Calculations on In$_{3}$AlGaAs$_{5}$ [Cm, No. 8] (-1% [010] uniaxial strain) with DFT (PBEsol) yield a strain energy of 0.691 meV atom⁻¹ and an applied uniaxial stress (σ > 0 for tension) of -0.860 GPa.
With MACE-MPA-0 (machine-learned potential), we obtain for PbHfO3 [P4mm] a total energy with respect to the Pm$\bar{3}$m structure of -22.31 meV atom⁻¹.
Calculations on WSiC2 [P3m1] with DFT (PBEsol) yield a lattice parameter along the a axis of 3.092 Å, a c of 11.09 Å, a ρ of 8.533 g/cm^3, a mean NN distance of 1.935 Å, a min. W–1NN distance of 2.004 Å and a distance from tungsten to the furthest atom in its first coordination sphere of 2.099 Å.
With r2SCAN meta-GGA, we obtain for SrZn$_{2}$Ge$_{2}$ [I4/mmm, No. 139] ((001) biaxial strain, ε$_{∥}$ = +2%, ε$_{⊥}$ = 0) a mean NN distance of 2.752 Å, a min. Sr–1NN distance of 3.412 Å and a distance from strontium to the furthest atom in its first coordination sphere of 3.458 Å.
Calculations on Cr$_{2}$OSe [R$\bar{3}$m, No. 166] with DFT (PBEsol) yield a D(E) averaged from about 0.2 eV below to about 0.2 eV above E$_{F}$ of 0.645 states/eV per atom, an average v$_{F}$ of 3.008 10⁵ m/s, a spin polarization around the Fermi energy of 59.13 % and a largest atomic spin magnetic moment of 3.121 μ_B.
Calculations on W$_{6}$Mo [R$\bar{3}$, No. 148] ((0001)-plane biaxial strain: +1.5%) with DFT (PBE) (remark: doubtful) yield a D(E) averaged from about 0.2 eV below to about 0.2 eV above E$_{F}$ of 0.453 states/eV per atom.
Calculations on Pt$_{2}$Ni$_{2}$SiGe$_{3}$ [Pm, No. 6] with DFT (PBEsol) yield a formation enthalpy of -0.5 eV atom⁻¹.
Calculations on Al$_{3}$GaP$_{4}$ [P$\bar{4}$3m, No. 215] with rSCAN yield a formation enthalpy of -0.7 eV atom⁻¹.
When GaN (F-43m) is measured, the highest zone-centre phonon is 552 cm⁻¹. Calculations on zinc-blende GaN [F-43m] with RPBE+D4 (remark: without LO-TO splitting) yield a highest Γ-point phonon frequency of 553 cm⁻¹.
Calculations on Sr$_{3}$GaNbO$_{7}$ [I4mm, No. 107] ((001)-plane biaxial strain: +1%) with MACE-MPA-0 (machine-learned potential) yield a volume of 14 Å3/atom.
In experiments on Mo0.5W0.5Se2 (monolayer, P63/mmc), the optical gap is 1.65 eV (monolayer, 12 K, photoluminescence). Calculations on WMoSe4 [P-6m2] (-1% biaxial strain in the (0001) plane) with r2SCAN meta-GGA yield a calculated band gap E$_{g}$ of 1.0 eV.
Calculations on In$_{2}$GaAlS$_{6}$ [P$\bar{6}$m2, No. 187] with DFT (PBEsol) yield an elastic stiffness c13 of 48.33 GPa, an elastic stiffness c33 of 152.5 GPa, an elastic stiffness c44 of 40.05 GPa, a Poisson's ratio (Voigt–Reuss–Hill average) of 0.338, a longitudinal acoustic velocity (polycrystalline average) of 5.428 km s⁻¹ and a transverse acoustic velocity v$_{T}$ in polycrystalline form of 2.685 km s⁻¹.
Calculations on HgZn$_{3}$S$_{2}$Te$_{2}$ [P3m1, No. 156] ((0001)-plane biaxial strain: -3%) with PET-MAD-S 1.6 (machine-learned potential) yield a volume of 25 Å3/atom.
With HSE06@PBE, we obtain for Ga$_{3}$Al$_{4}$P$_{2}$As$_{5}$ [Cm, No. 8] a calculated band gap E$_{g}$ of 2.1 eV.
Experiment gives Cu (Fm-3m) at ambient pressure a band gap of 0 eV (a metal, no gap). Calculations on Cu (at a pressure of 1.5 GPa) with DFT-LDA yield a calculated band gap E$_{g}$ of 0.0 eV.
With PBE+D3(BJ), we obtain for Al2SeS [P-6m2] an elastic stiffness c13 of 9.61 GPa, an elastic stiffness c33 of 37.45 GPa, an elastic stiffness c44 of 8.65 GPa and a Poisson's ratio (Voigt–Reuss–Hill average) of 0.251.